Calculated properties

[r²SCAN0] Cs15Ca16CrI16Br32 (No. 8): V/N = 39.3 Å3/atom
[r²SCAN+rVV10] SnGe3Se4 (No. 6): V/N = 24.5 Å3/atom
[DFT-r2SCAN] HfTiO4 (I41md): V/N = 11.5 Å3/atom
[DFT-r2SCAN] SrMg2As2 (P-3m1): V/N = 25.0 Å3/atom
[r²SCAN+rVV10] magnesium antimonide (Mg20Sb13) (No. 147): V/N = 25.8 Å3/atom
[DFT-r2SCAN] CuPt-ordered InGaP2 (No. 160): V/N = 23.0 Å3/atom
[DFT-r2SCAN] rubidium molybdenum oxide (Rb6Mo2O9) (No. 225): V/N = 23.3 Å3/atom
[DFT-r2SCAN] SrCa2Ni3Ir3 intermetallic (No. 3): V/N = 16.8 Å3/atom
[DFT-r2SCAN] Pt2GaGe (P21/c): V/N = 16.1 Å3/atom
[DFT-r2SCAN] PdPt5 (Cmmm): V/N = 15.2 Å3/atom
[r²SCAN+rVV10] Tl15Sr16AuBr32Cl16 (P2): V/N = 33.0 Å3/atom
[DFT-HSE06] Bi2MgS4 (C2/m): V/N = 26.6 Å3/atom
[rev-vdW-DF2] Ga3O4F (No. 12): V/N = 10.9 Å3/atom
[DFT-r2SCAN] Nb4ZnIn2C2 (R3m): V/N = 16.2 Å3/atom
[r²SCAN+rVV10] GeNb2Te4 (No. 12): V/N = 25.7 Å3/atom
[DFT-r2SCAN] titanium chromium boride (Ti8CrB18) (No. 191): V/N = 8.4 Å3/atom
[r²SCAN+rVV10] lithium indium selenide (LiInSe2) (No. 166): V/N = 21.3 Å3/atom
[DFT-r2SCAN] yttrium tantalum nitride (YTa3N6) (No. 11): V/N = 11.3 Å3/atom
[r²SCAN+rVV10] Sn3MoTe3O2F16 (No. 5): V/N = 15.8 Å3/atom
[DFT-r2SCAN] Li3CuGa2Al2Ge8N16 (Pm): V/N = 10.9 Å3/atom
[DFT-HSE06] Ti8Sn15TeO48 (Cmm2): V/N = 11.5 Å3/atom
[DFT-r2SCAN] strontium vanadium oxide (SrV2O6) (No. 62): V/N = 12.5 Å3/atom [experimental value: volume = 12.49 Å³/atom (diffraction)]
[r²SCAN+rVV10] Au5In (R32): V/N = 17.8 Å3/atom
[r²SCAN+rVV10] rocksalt SrS (No. 225): V/N = 27.2 Å3/atom [experimental value: volume = 27.26 Å³/atom (diffraction)]